DFT results

Q: What does DFT-LDA give for W$_{3}$Mo$_{3}$Co$_{7}$ [R3m] (remark: doubtful: it includes the strain energy of another functional's geometry)?
A: The formation energy from the elements is -0.09 eV atom⁻¹.

Task: estimate the GGA-PBEsol result for Zr$_{4}$CN$_{3}$ [Pm$\bar{3}$m].
Answer: formation energy from the elements -1.74 eV atom⁻¹

Q: What does GGA-PBEsol give for TaTi$_{2}$Al$_{6}$ [C222]?
A: The formation energy from the elements is -0.11 eV atom⁻¹.

Q: What does GGA-PBEsol give for Cu$_{2}$In$_{2}$S$_{3}$Se [C2]?
A: The formation energy from the elements is -0.49 eV atom⁻¹.

Q: What does GGA-PBEsol give for ZrPtGe [F-43m]?
A: The formation energy from the elements is -1.03 eV atom⁻¹.

Q: What does LAK give for RbLaBi [I4/mmm] (remark: doubtful: it includes the strain energy of another functional's geometry)?
A: The formation energy from the elements is -0.64 eV atom⁻¹.

Task: estimate the r2SCAN meta-GGA result for C15 ZrCo$_{2}$.
Answer: formation energy from the elements -0.16 eV atom⁻¹
When it is measured, the formation enthalpy is -107 kJ/mol (298 K, direct synthesis calorimetry).

Q: What does GGA-PBE give for TbReFe11 [Imm2]?
A: The formation energy from the elements is -0.02 eV atom⁻¹.

Task: estimate the DFT-LDA result for Li$_{4}$YVO$_{6}$ [C2] (remark: doubtful: it includes the strain energy of another functional's geometry).
Answer: formation energy from the elements -2.75 eV atom⁻¹

Q: What does PBE+D3(BJ) give for ZrSn3S4Se4 [P3m1]?
A: The formation energy from the elements is -0.70 eV atom⁻¹.

Task: estimate the PET-OMat-S (machine-learned potential) result for Hf$_{3}$CN [R$\bar{3}$].
Answer: formation energy from the elements -1.11 eV atom⁻¹

Q: What does r²SCAN+rVV10 give for Ge$_{2}$Sb$_{2}$Se$_{5}$ [P$\bar{3}$m1]?
A: The formation energy from the elements is -0.23 eV atom⁻¹.

Task: estimate the r2SCAN meta-GGA result for Ru$_{2}$IrNi [Pmm2] (remark: doubtful: it includes the strain energy of another functional's geometry).
Answer: formation energy from the elements 0.07 eV atom⁻¹

Q: What does GGA-PBE give for PbCdSSe [Pmm2]?
A: The formation energy from the elements is -0.47 eV atom⁻¹.

Task: estimate the DFT-LDA result for SnGe$_{3}$Se$_{2}$Te$_{2}$ [Pm].
Answer: formation energy from the elements -0.21 eV atom⁻¹

Q: What does PET-OMat-S (machine-learned potential) give for ZrWMo2Si4 [Pmm2]?
A: The formation energy from the elements is -0.24 eV atom⁻¹.